Calculations on the (1 0 0) facet of In₄GaNAs₄ (No. 82) (18.2 Å film) with HSE03 yield a calculated minimum direct band gap of 0.932 eV.
With r²SCAN+rVV10, we obtain for a 2D sheet of Ag₂WSe₄ (No. 121) (1 layer) a calculated minimum direct band gap of 1.499 eV.
With DFT (LDA), we obtain for the (010) surface of CdSiN2 (Pna21) (6.7 Å film) a calculated minimum direct band gap of 1.929 eV.
Calculations on TaMnFeSn (No. 216) with hybrid DFT (HSE06) yield a calculated minimum direct band gap of 2.018 eV.
Calculations on the (100) surface of AgGa2AsSe2 (I-4m2) (4.0 Å film) with hybrid DFT (HSE06) yield a calculated minimum direct band gap of 0.953 eV.
With HISS, we obtain for the (0 1 0) facet of Cs₂WO₂F₄ (No. 12) (12.3 Å film) a calculated minimum direct band gap of 5.025 eV.
Calculations on K₂PdTe₂ (No. 71) with hybrid DFT (HSE06) yield a calculated minimum direct band gap of 1.915 eV.
Calculations on the (1 0 0) facet of Sr₂CdAs₂ (No. 36) (6.6 Å film) with DFT-PBEsol yield a calculated minimum direct band gap of 0.291 eV.
With PBEsol+D3(BJ), we obtain for the (0 1 0) facet of MgCd₂STe₂ (No. 8) (4.4 Å film) a calculated minimum direct band gap of 2.674 eV.
With GW (G0W0@PBEsol), we obtain for zinc metasilicate (No. 30) a calculated minimum direct band gap of 5.137 eV.
Calculations on RbZnP (P-6m2) with HISS+SOC yield a calculated minimum direct band gap of 1.736 eV and a hole conductivity effective mass (directional harmonic mean) of 0.316 m0.
Calculations on the (1 0 1) facet of ordered Rb₂S₀.₅Se₀.₅ (No. 123) (18.0 Å film) with DFT (r2SCAN) yield a calculated minimum direct band gap of 2.226 eV.
Experiment gives bulk Mg3N2 (Ia-3) a band gap of 2.8 eV. Calculations on the (101̄0) facet of magnesium nitride (No. 194) (12.0 Å film) with HSE12 yield a calculated minimum direct band gap of 1.574 eV.
Calculations on ZrPt₂S₂Se₄ (No. 8) with TASK yield a calculated minimum direct band gap of 1.252 eV.
In the lab, bulk RbSb (P212121) shows a band gap of 0.88 eV. With DFT-PBEsol, we obtain for the (010) surface of RbSb (P21/c) (10.7 Å film) a calculated minimum direct band gap of 0.168 eV.
Calculations on BaMg₂FeH₈ (No. 164) with rMGGAC yield a calculated minimum direct band gap of 2.336 eV.